When CsCl-type CoFe is calculated with SevenNet-0 (machine-learned potential), the volume is 11.5 Å³ per atom. In the lab, it shows a volume of 11.66 Å³/atom (diffraction).
We ran MACE-MPA-0 (machine-learned potential) on La2OS2 [P21/c] and found that its volume is 22.7 Å³ per atom.
We ran PET-OMAD-S (machine-learned potential) on BeCd2HgSe4 [Pm] and found that its volume is 25.0 Å³ per atom.
When PdPtS2 [I4_122] is calculated with PET-OMat-S (machine-learned potential), the volume is 19.2 Å³ per atom.
We ran GFN1-xTB (tight binding) on ordered In0.5Ga0.25Al0.25P [Cm] and found that its volume is 23.8 Å³ per atom.
We ran PET-OMat-S (machine-learned potential) on MnAs [Pnma] and found that its volume is 14.1 Å³ per atom.
When CdCl2 [R-3m] is calculated with PET-OMat-S+D3(BJ) (machine-learned potential), the volume is 25.2 Å³ per atom. Experiment gives it a volume of 24.94 Å³/atom (diffraction).
We ran SCAN on ordered Mg0.25Zn0.25Cd0.5O [Amm2] and found that its volume is 14.5 Å³ per atom.
We ran PBE on ZrWO4 [F222] and found that its volume is 13.0 Å³ per atom.
When MgFeF4 [Cmmm] is calculated with PET-OMat-S (machine-learned potential), the volume is 12.1 Å³ per atom.
When Au3Cu [P4/mmm] is calculated with EAM (force field), the volume is 15.4 Å³ per atom. In the lab, Au3Cu (Pm-3m) shows a volume of 15.58 Å³/atom (diffraction).
When Nb2Se3 [P2_1/m] is calculated with PBE, the volume is 20.6 Å³ per atom. As measured, Nb2Se3 (P21/m) has a volume of 20.02 Å³/atom (diffraction).